DFT results

| crystal | space group | system | theory | remark | result | measured |
|---|---|---|---|---|---|---|
| MgI2 | R-3m | - | LDA | - | shear modulus (VRH average) 12.11 GPa; Young's modulus (Voigt–Reuss–Hill average) 30.67 GPa; elastic constant C11 53.73 GPa; elastic constant C12 15.80 GPa; elastic constant C13 9.62 GPa | - |
| SnGe | P63mc | - | PBE | without LO-TO splitting | top zone-centre optical mode 225 1/cm | - |
| cubic PbTiO3 | Pm-3m | started as Pm-3m | PBE+U | - | shear modulus (VRH average) 96.25 GPa; Young's modulus (Voigt–Reuss–Hill average) 244.7 GPa; isotropic Poisson ratio (VRH) 0.271; polycrystalline longitudinal sound velocity 6.205 km s⁻¹; transverse wave speed cT in a polycrystalline solid 3.478 km s⁻¹ | PbTiO3 (P4mm): Young's modulus = 81 GPa (298 K); PbTiO3 (tetragonal perovskite, P4mm): Poisson's ratio = 0.2 |
| WHf4C5 | R-3m | - | PBEsol | - | volume 11.7 Å^3/atom | - |
| HfCrNbN3 | Imm2 | at 16 GPa | PBEsol | - | calculated bandgap energy 0.00 eV | - |
| TiW2HfO8 | Cmmm | uniaxial strain ∥ [001]: +1% | r²SCAN+rVV10 | - | electronic DOS in a window of about ±0.4 eV centered on the Fermi energy 0.380 states/eV per atom | - |
| zinc-blende BP | F-43m | - | PBE | - | calculated bandgap energy 1.23 eV | band gap = 2.0 eV (298 K) |
| Zn2CdO3 | P3m1 | (0001) in-plane biaxial strain of +2% | PBE | - | E_strain 5.029 meV atom⁻¹; average in-plane stress (tensile positive) 2.992 GPa | - |
| MnZnTe2 | R3m | - | PBE | not the ground state | ρ 5.060 g/cc; mean nearest-neighbor separation 2.700 Å; a 4.434 Å; unit cell dimension c 21.72 Å; average Zn-site bond length (4 nearest neighbors) 2.699 Å | - |
| AlYO3 | R-3 | (0001) biaxial strain, ε∥ = +1.5%, ε⊥ = 0 | vdW-DF-cx | - | calculated Eg (direct) 4.803 eV | - |
| Zr2SrBaO6 | Amm2 | under uniaxial strain of +2.4% in the [001] direction, other dimensions fixed | r²SCAN | - | calculated bandgap energy 3.75 eV | - |
| wurtzite InAs | P63mc | - | GFN1-xTB (tight binding) | - | volume 28.1 Å^3/atom | InAs (F-43m): volume = 27.79 Å³/atom (diffraction) |
| Ga2InAsSb2 | I-4m2 | - | r²SCAN | doubtful: the gap is so narrow that the bands may be crossed or inverted | calculated bandgap energy 0.06 eV | - |
| SnPbBa2O6 | P4/mmm | (001) in-plane biaxial strain of -1.5% | PET-OMAD-S (machine-learned potential) | - | E_strain 6.092 meV atom⁻¹; average in-plane stress (tensile positive) -4.487 GPa | - |
| Fe4Co3Ni | P4/mmm | - | PBE | - | electronic DOS in a window of about ±0.2 eV centered on the Fermi energy 1.066 states/eV per atom; spin polarization around the Fermi energy -71.68 %; highest spin moment of any atom 2.752 Bohr magnetons | - |
| SiO2 | Fd-3m | (111) in-plane biaxial strain of -1% | PBEsol | - | lowest Γ-point phonon frequency excluding acoustic modes (imaginary reported as negative) -122.3 1/cm | - |